Crystal & Symmetry & System & Method & Average volume per atom [A^3/atom] & expt. \\
\hline
ZnMgSSe & No. 123 & - & r2SCAN & 18.3 & - \\
AlNaCs$_{2}$F$_{6}$ & No. 225 & - & r2SCAN & 15.9 & AlNaCs2F6 (R-3m): volume 16.42 Å³/atom (diffraction) \\
Pb$_{2}$Ge$_{3}$SeTe$_{4}$ & No. 44 & - & HSE06 & 30.2 & - \\
B1 SrO & - & +1.5% uniaxial deformation along [001] & r2SCAN & 17.4 & unstrained SrO (Fm-3m): volume 17.18 Å³/atom (diffraction) \\